DFT results

- rock salt scandium monosulfide, biaxial ε_∥ = +4.5%, (111) plane: GGA-PBE volume 18.6 Å³/atom; vs measured: unstrained ScS (Fm-3m): volume 17.23 Å³/atom (diffraction)
- PbZnO2 (space group P4mm), at the lattice parameters of SnZnO2: HSE03 calculated smallest direct gap 3.134 eV
- Si6C4SnGe (space group P1), under biaxial strain of +1% in the (001) plane, other dimensions fixed: GGA-PBEsol (remark: doubtful: it relaxed to a cell whose proportions differ from the given one's by over 8%) density of states within about 0.4 eV of the Fermi level 0.206 states/eV per atom, energy relative to the unstrained cell 2.750 meV/atom, mean in-plane stress, positive in tension 3.096 GPa
- HfSn2PtSe8 (space group C2/m): MACE-MPA-0 (machine-learned potential) (remark: without LO-TO splitting) highest zone-center phonon frequency 194 cm-1
- HfZrSe4 (space group I-4m2), [001] axis strained uniaxially by +3%: GGA-PBE volume 27.8 Å³/atom
- SnGe2S3 (space group P4/mmm): DFT-LDA volume 20.6 Å³/atom
- HgZnSe2 (space group P3m1): r2SCAN meta-GGA lattice constant a 4.169 Å, lattice constant c 27.70 Å, density 6.753 g/cm³, mean distance to the nearest neighbour 2.522 Å, shortest distance from Hg to its first shell of neighbours 2.635 Å, longest distance from Hg to its first shell of neighbours 2.648 Å
- IrPtNi2Si4 (space group Pm): PET-OMat-S (machine-learned potential) bulk modulus 178 GPa
- Au2GeS3 (space group Cc): DFT-LDA calculated smallest direct gap 0.307 eV
- YMo4N5 (space group P4/mmm), [001] axis strained uniaxially by -1.5%: GGA-PBE density of states within about 0.2 eV of the Fermi level 0.720 states/eV per atom
- Ga4B3P7 (space group Cm), [001] axis strained uniaxially by +3%: GGA-PBEsol mean electron effective mass 0.32 m_e
- GaAl4P5 (space group Imm2), [010] axis strained uniaxially by +1%: PBE+D3(BJ) mean electron effective mass 0.34 m_e
- CoNiGeSi (space group Pmm2), biaxial ε_∥ = +2.4%, (010) plane: AM05 density of states within about 0.2 eV of the Fermi level 0.570 states/eV per atom, mean Fermi velocity 2.925 10⁵ m/s, energy relative to the unstrained cell 7.073 meV/atom, mean in-plane stress, positive in tension 3.339 GPa
- LaYFe2O6 (space group P4/mmm): GGA-PBE net magnetic moment 0.57 μB/atom
- MoReS4 (space group P-3m1), at 2 GPa: DFT-LDA volume 16.0 Å³/atom
- ZrSiC2 (space group P3m1): GGA-PBEsol volume 13.2 Å³/atom
- gallium telluride (space group R3m): PET-OMat-S (machine-learned potential) (remark: doubtful: it includes the strain energy of another functional's geometry) energy relative to the P63/mmc structure 0.49 meV/atom
- Hf4CN3 (space group Cmmm), biaxial ε_∥ = +1%, (100) plane: r2SCAN meta-GGA density of states within about 0.2 eV of the Fermi level 0.241 states/eV per atom, energy relative to the unstrained cell 4.160 meV/atom, mean in-plane stress, positive in tension 5.657 GPa
- In2GeSnO7 (space group Cm): GGA-PBE volume 14.3 Å³/atom
- Hg2BrI (space group I4mm): DFT-LDA hole mass (harmonic mean over directions) 0.604 m_e
- Hg4Zn4S3Te5 (space group P3m1), [1-100] axis strained uniaxially by +2.4%: GGA-PBEsol energy relative to the unstrained cell 1.846 meV/atom, uniaxial stress, positive in tension 0.946 GPa
- FeCo2Ga (space group Cmmm): SevenNet-0 (machine-learned potential) bulk modulus 171 GPa
- potassium hexachlorotungstate(IV) (space group Fm-3m): GGA-PBE density 3.146 g/cm³, mean distance to the nearest neighbour 2.639 Å, lattice constant a 10.01 Å, mean distance from the K site to its 12 nearest neighbours 3.540 Å; vs measured: a = 9.88 Å (K2PtCl6 type)
- MnFeO3 (space group R3c): GGA-PBEsol (remark: not the ground state) density 5.569 g/cm³, mean distance to the nearest neighbour 1.914 Å, lattice constant a 4.951 Å, lattice constant c 13.38 Å, mean distance from the Mn site to its 6 nearest neighbours 1.935 Å; vs measured: MnFeO3 (bixbyite, Ia-3): density 4.945 g/cm³